{"compound": "Si4C3Ge", "space_group": "No. 156", "method": "optB88-vdW", "D(E) averaged from about 0.2 eV below to about 0.2 eV above E_F [states/eV per atom]": 0.211}
{"compound": "HfCu2Al", "space_group": "No. 99", "system": "on the lattice of TiCu2Al", "method": "PBE", "remark": "without LO-TO splitting", "maximum zone-center phonon frequency (no LO-TO splitting) [1/cm]": 321}
{"compound": "AuCu3-type ScIn3", "method": "PBEsol", "Poisson's ratio (Voigt–Reuss–Hill average)": 0.319, "v_L (polycrystal) [km s⁻¹]": 3.726, "transverse sound velocity v_t of the polycrystalline aggregate [km s⁻¹]": 1.921, "Debye temperature Θ_D from the average sound velocity [K]": 228.1}
{"compound": "sodium tellurite", "space_group": "No. 28", "method": "rev-vdW-DF2", "ρ_calc [g/cc]": 3.850, "average nearest-neighbour interatomic distance [angstrom]": 2.042, "cell length a [angstrom]": 10.62, "lattice parameter b [angstrom]": 4.841, "c [angstrom]": 3.718, "⟨d⟩ from the Na site to its 6 NNs [angstrom]": 2.559}
{"compound": "indium monotelluride", "space_group": "No. 194", "method": "PBE+D3(BJ)", "ρ_calc [g/cc]": 5.680, "average nearest-neighbour interatomic distance [angstrom]": 2.825, "cell length a [angstrom]": 4.314, "c [angstrom]": 17.59, "⟨d⟩ from the Te site to its 3 NNs [angstrom]": 2.860, "experimental value": "InTe (I4/mcm): density 6.29 g/cm³ (298 K)"}
{"compound": "BaNbAsO6", "space_group": "P312", "method": "PW91", "calculated band gap E_g [eV]": 2.03}
{"compound": "GaAl5P3As3", "space_group": "P3m1", "system": "+2% biaxial strain in the (0001) plane, other dimensions held", "method": "PBEsol", "remark": "doubtful", "low-frequency dielectric constant": 11.9}
{"compound": "SnS2O6", "space_group": "No. 205", "method": "PBE", "conduction-band effective mass [m₀]": 0.35}
{"compound": "germanium tetrabromide", "space_group": "No. 14", "system": "at 1 GPa", "method": "rev-vdW-DF2", "average volume per atom [Å³ per atom]": 31.0, "experimental value": "GeBr4 (P21/c) at ambient pressure: volume 34.68 Å³/atom (93 K, diffraction)"}
{"compound": "ordered Sn0.25Ge0.5Si0.25O2", "space_group": "No. 12", "system": "+0.5% uniaxial strain along [001]", "method": "PBEsol", "calculated band gap E_g [eV]": 1.82}
{"compound": "Al4As3Sb", "space_group": "Pmm2", "method": "PBEsol", "average volume per atom [Å³ per atom]": 24.4}
{"compound": "InAlPBi", "space_group": "No. 25", "method": "revPBE+D3(BJ)", "K_0 [GPa]": 55}
{"compound": "SrFeNO2", "space_group": "No. 123", "method": "PBEsol", "remark": "doubtful: it includes the strain energy of another functional's geometry", "heat of formation [eV/atom]": -1.32}
{"compound": "PbSi2N4", "space_group": "No. 9", "method": "PBE", "lowest optical-branch frequency at the BZ center (negative for an imaginary mode) [1/cm]": 76.36}
{"compound": "orthorhombic ZnSiN2", "space_group": "Pna21", "system": "+2% biaxial strain in the (010) plane, other dimensions held", "method": "PBE", "low-frequency dielectric constant": 10.8}
{"compound": "Ti2TaNi2Al11", "space_group": "No. 99", "system": "+3% biaxial strain in the (100) plane, other dimensions held", "method": "PBE", "average nearest-neighbour interatomic distance [angstrom]": 2.738, "shortest Ni–X distance (X in the first shell) [angstrom]": 2.572, "longest Ni bond length in the first coordination shell [angstrom]": 2.995}